Simulation summary

r2SCAN meta-GGA run on ordered In0.25Ga0.5Al0.25Se in P3m1, no. 156 finished: theoretical direct band gap = 1.338 eV
DFT (PBE) run on Sr3ZnNb2O9 in P-3m1 finished: cell volume per atom = 13 Å³/atom
DFT (PBEsol) run on Fe2Co3Pt in Cmmm, -3% uniaxial strain along [001], other dimensions held finished: DOS within ~0.2 eV of E_F = 0.829 states/eV per atom, degree of spin polarisation around E_F = -62.28 %, maximum site-projected spin moment = 2.723 Bohr magnetons, strain energy per atom = 12.63 meV atom⁻¹, longitudinal stress in uniaxial tension (+) or compression (−) = -10.64 GPa
PW91 run on SrNbO2Se in P4/mmm, no. 123 (remark: doubtful: it includes the strain energy of another functional's geometry) finished: formation energy from the elements = -2.1 eV/atom
r2SCAN+rVV10 run on Fe2GaP in P21, no. 4 finished: net spin moment = 0.7 Bohr magnetons per atom
HSE06@PBE run on ZrSnO4 in P-3m1, no. 164, -1.5% (0001) biaxial strain finished: theoretical direct band gap = 4.050 eV
DFT (PBE) run on ordered Hf0.5Ti0.5Ge in Pmma, no. 51, +0.75% (001) biaxial strain finished: DOS within ~0.2 eV of E_F = 0.509 states/eV per atom, strain energy per atom = 1.426 meV atom⁻¹, average in-plane stress (σ_xx + σ_yy)/2 (tensile > 0) = 1.803 GPa
HSE06@PBE run on LaBiAl2O6 in Imm2 finished: theoretical direct band gap = 4.621 eV
r2SCAN meta-GGA run on CrWN2 in Pmm2, no. 25, -2% uniaxial deformation along [010] finished: DOS within ~0.2 eV of E_F = 0.614 states/eV per atom, avg. Fermi velocity v_F = 3.323 10⁵ m/s, strain energy per atom = 8.042 meV atom⁻¹, longitudinal stress in uniaxial tension (+) or compression (−) = -13.95 GPa
r2SCAN0 run on MgSnO3 in Pm-3m, no. 221 finished: theoretical direct band gap = 4.933 eV
rigid-ion Morse (force field) run on GeSi3O8 in C2/m, -2.4% biaxial strain in the (001) plane, other dimensions held (remark: without LO-TO splitting) finished: ω_max(Γ) = 1083 1/cm
HSE06 hybrid DFT run on ordered W0.5Mo0.5O3, 2D sheet (remark: doubtful) finished: electron affinity (EA) = 8.6 eV
rev-vdW-DF2 run on Sn2OH2 in C2/m, -0.75% biaxial strain in the (010) plane finished: directionally averaged hole effective mass (harmonic mean) = 0.301 m_0, strain energy per atom = 0.564 meV atom⁻¹, average in-plane stress (σ_xx + σ_yy)/2 (tensile > 0) = -0.467 GPa
DFT (PBEsol) run on Mg4CI4 in I4/mmm, no. 139 finished: formation energy from the elements = -0.4 eV/atom
DFT (PBEsol) run on HfVO4 in Cmmm, no. 65, +0.8% uniaxial deformation along [100] finished: distance from oxygen to the furthest atom in its first coordination sphere = 2.085 Å, average lateral strain = -0.166 %
PET-OMAD-S (machine-learned potential) run on ordered Ga0.5In0.5N in P-4m2, no. 115 finished: cell volume per atom = 13 Å³/atom
DFT (PBEsol) run on ordered In0.5Ga0.5S, 2D sheet, uniaxially strained by +1% along a shortest lattice vector, transverse dimensions unchanged finished: E_vac − E_VBM = 6.2 eV
rev-vdW-DF2 run on WReS4 in P-6m2, no. 187, at 1.5 GPa finished: net spin moment = 0.0 Bohr magnetons per atom
RPBE run on MoRu in P4/mmm, no. 123 finished: cell volume per atom = 15 Å³/atom
DFT-LDA run on PbSnS2 in R-3m, no. 166 finished: C44 = 58.33 GPa
DFT-LDA run on NiS in Fm-3m, no. 225, +4.5% [111] uniaxial strain, lateral dimensions fixed finished: theoretical energy band gap = 0.0 eV [experiment: unstrained NiS (hexagonal NiAs-type, low-temperature phase, P63/mmc): band gap = 0.15 eV (single crystal, optical reflectivity)]
TPSS run on AuSn2 in I4/mmm, no. 139 finished: theoretical energy band gap = 0.0 eV [experiment: AuSn2 (Pbca): band gap = 0 eV (a metal, no gap)]
PW91 run on Pt3S3Te2Se, 2D sheet, biaxial strain ε_∥ = +1% finished: theoretical direct band gap = 1.287 eV
SevenNet-0 (machine-learned potential) run on CaAl2Si2 in P-3m1, no. 164, +1% (0001) biaxial strain (remark: without LO-TO splitting) finished: ω_max(Γ) = 338 1/cm
DFT-LDA run on CoSe in P63/mmc, no. 194, -2.4% uniaxial deformation along [0001] (remark: doubtful) finished: avg. Fermi velocity v_F = 3.407 10⁵ m/s
r2SCAN meta-GGA run on ordered In0.75Ga0.25Te0.25Se0.75 in P3m1, no. 156, +2% uniaxial deformation along [0001] finished: electron band mass = 0.12 m_0
DFT (PBE) run on cubic LuH2, +0.5% (111) biaxial strain finished: cell volume per atom = 11 Å³/atom [experiment: unstrained LuH2 (Fm-3m): volume = 10.62 Å³/atom (diffraction)]
WC run on oP10-CrB4 finished: formation energy from the elements = -0.4 eV/atom
DFT-LDA run on SrFeCO2 in P4/mmm, no spin finished: DOS within ~0.4 eV of E_F = 0.867 states/eV per atom
GFN1-xTB (tight binding) run on CoNiSi4 in C2/m, no. 12, (001)-plane biaxial strain: +3%, cell clamped out of plane finished: strain energy per atom = 20.11 meV atom⁻¹, average in-plane stress (σ_xx + σ_yy)/2 (tensile > 0) = 6.644 GPa
DFT (PBEsol) run on As2Se3, 2D sheet finished: directionally averaged hole effective mass (harmonic mean) = 0.371 m_0
optB88-vdW run on WP in P-6m2, no. 187 finished: DOS within ~0.2 eV of E_F = 0.402 states/eV per atom, avg. Fermi velocity v_F = 6.506 10⁵ m/s, G_VRH = 140.4 GPa, Young's modulus (Voigt–Reuss–Hill average) = 350.4 GPa, C11 = 362.7 GPa, C12 = 128.0 GPa